DFT results

With PET-OMat-S (machine-learned potential), we obtain for CaFeO3 (calcium ferrate(IV)) (space group Pm-3m, No. 221) (in the BaFeO3 lattice) a lowest q = 0 optical phonon frequency ν_opt (minus sign if imaginary) of -107.7 cm^-1. Calculations on ZnCdSn2P2As2 (space group C2, No. 5) (uniaxial strain ε = +1% along [001]) with r²SCAN0 yield a calculated band-gap energy of 1.65 eV. With r²SCAN, we obtain for anti-NiAs-type niobium nitride (+1% equibiaxial strain in (11-20)) a strain perpendicular to the (11-20) plane of -0.621 %. Calculations on Si5C3 (space group R3m) (+2% uniaxial strain along [0001]) with r²SCAN+D3(BJ)-ATM (remark: doubtful) yield a total energy per atom referenced to zero strain of 6.785 meV atom⁻¹. Calculations on Zr2MoWGe4Si4 (space group C222) with HSE yield a lowest q = 0 optical phonon frequency ν_opt (minus sign if imaginary) of 45.34 cm^-1. With GGA-PBEsol, we obtain for Cu2PtNi (space group Pmmm, No. 47) (remark: without LO-TO splitting) an ω_max(Γ) of 258 cm^-1. With PBE0-1/3, we obtain for VNO (space group I41md, No. 109) (in the NbNO lattice) a calculated lowest direct bandgap of 3.114 eV. With HSE, we obtain for CsYIn2Br3Cl3 (space group P1, No. 1) (remark: doubtful) an electron band mass of 0.94 mₑ. With GGA-PBEsol, we obtain for CdHg2Se2Te (space group Imm2) an E_f of -0.28 eV/atom. With MS2, we obtain for LaPt2Cu2 (space group P4/mmm, No. 123) an E_f of -0.53 eV/atom. Calculations on Zr4C2AsSe (space group P-6m2, No. 187) with HSE yield a DOS near E_F (about ±0.2 eV) of 0.313 states/eV per atom. Calculations on Cs2KRhCl6 (space group Fm-3m, No. 225) with GGA-PBEsol yield an electron band mass of 0.83 mₑ. Calculations on IrRu3 (space group Cmmm, No. 65) with PET-OMat-S (machine-learned potential) yield a volume of 14.0 Å^3/atom. Calculations on LaScCu2 (space group P4/mmm, No. 123) (in the LaScZn2 lattice) with WC yield an in-plane ρλ product of 9.880 10⁻¹⁶ Ω m² and a ρ_0 × λ (∥ c) of 15.21 10⁻¹⁶ Ω m². Calculations on V4Rh4ZnIn3 (space group I4mm) with PET-MAD-S 1.6 (machine-learned potential) yield a maximum zone-centre phonon frequency ω_max of the modelled cell of 326.6 cm^-1. With r²SCAN, we obtain for MgLa2 (space group Cmcm) (+1% biaxial strain in the (001) plane) a volume of 34.4 Å^3/atom. With GGA-PBEsol, we obtain for NbRuIr (space group P63/mmc) a lattice parameter a of 4.391 angstrom, a lattice constant c of 5.421 angstrom, a mass per unit volume of 14.17 g cm⁻³ and a mean nearest-neighbor separation of 2.594 angstrom. With r²SCAN+D3(BJ), we obtain for ordered K1.5Li0.5O (space group Ibam, No. 72) a calculated lowest direct bandgap of 2.410 eV. Calculations on Cu2CdSnS2Se2 (space group Fmm2, No. 42) with r²SCAN yield a mass per unit volume of 5.280 g cm⁻³, a mean nearest-neighbor separation of 2.387 angstrom, a lattice parameter a of 8.072 angstrom, a b-axis length of 8.078 angstrom, a lattice constant c of 11.20 angstrom and a mean bond length between the Sn site and its 4 nearest neighbours of 2.511 angstrom. With LDA, we obtain for half-Heusler HfIrSb (space group F-43m, No. 216) a volume of 20.0 Å^3/atom. With r²SCAN+rVV10, we obtain for CuRhAl2 (space group P4/mmm, No. 123) (remark: doubtful: it includes the strain energy of another functional's geometry) an enthalpy of mixing ΔH_mix from the Pm-3m end members RhAl and CuAl of -23.27 meV atom⁻¹. Calculations on LaZr2NbO8 (space group I-4, No. 82) with HSE yield a calculated band-gap energy of 5.14 eV. Calculations on LaNiAl4Ge2 (space group R-3m) with SevenNet-l3i5 (machine-learned potential) yield an E_f of -0.52 eV/atom. Calculations on Mg4P6Sb12S (space group I-43m, No. 217) with LDA yield a calculated band-gap energy of 0.00 eV. With PET-OMat-S (machine-learned potential), we obtain for Pd5Ge (space group R32, No. 155) (remark: without LO-TO splitting) an ω_max(Γ) of 206 cm^-1. Calculations on MgIrAgAl (space group F-43m, No. 216) with HSE yield a DOS near E_F (about ±0.2 eV) of 0.296 states/eV per atom, a mean Fermi speed of 10.08 10⁵ m/s, a Hill shear modulus of 46.28 GPa, an E_Hill of 125.0 GPa, a c11 of 168.9 GPa and a c12 of 125.2 GPa. With GGA-PBEsol, we obtain for LaNi2Al3 (space group P6/mmm, No. 191) a bulk modulus K of 112 GPa. With HSE, we obtain for MgVO2 (space group C2/m, No. 12) (uniaxial strain ε = +2% along [100]) a distance from magnesium to the furthest atom in its first coordination sphere of 2.104 angstrom and an average strain perpendicular to the loading direction of -0.416 %. With GGA-PBEsol, we obtain for BaTiS3 (space group R-3c) a volume of 21.5 Å^3/atom. In the lab, BaTiS3 (P63/mmc) shows a volume of 22.92 Å³/atom (diffraction). Calculations on VPdAl2 (space group P4/mmm, No. 123) with PBEsol+DMFT yield a long-time d-shell moment in the paramagnet (maximum over sites) of 1.225 Bohr magnetons, a largest instantaneous d-electron local moment of 2.256 Bohr magnetons and a quasiparticle mass enhancement factor m*/m_b of 2.161. Calculations on ZrMo2Se8 (space group C2/m, No. 12) with r²SCAN+D3(BJ) yield an E_f of -0.45 eV/atom. Calculations on Cs3RbNa2Sb2 (space group P3m1, No. 156) with SG4 (remark: doubtful) yield a harmonic mean of the directional hole effective masses of 0.811 mₑ.